Computed values

compound; space group; method; result; measured
Nb; Im-3m; r²SCAN; "density of states within about 0.4 eV of the Fermi energy 1.341 states/eV per atom; Drude ħω_p (rms average over x, y and z) 9.312 eV; direction-averaged ρλ 3.950 10⁻¹⁶ Ω m²"; plasma energy = 7.21 eV (from infrared Drude fit, optical), product of resistivity and mean free path = 3.7 10⁻¹⁶ Ω m² (the empirical constant of Goodman and Kuhn)
InGa2AlO6; R3; GGA-PBEsol; volume 10 Å³ per atom; -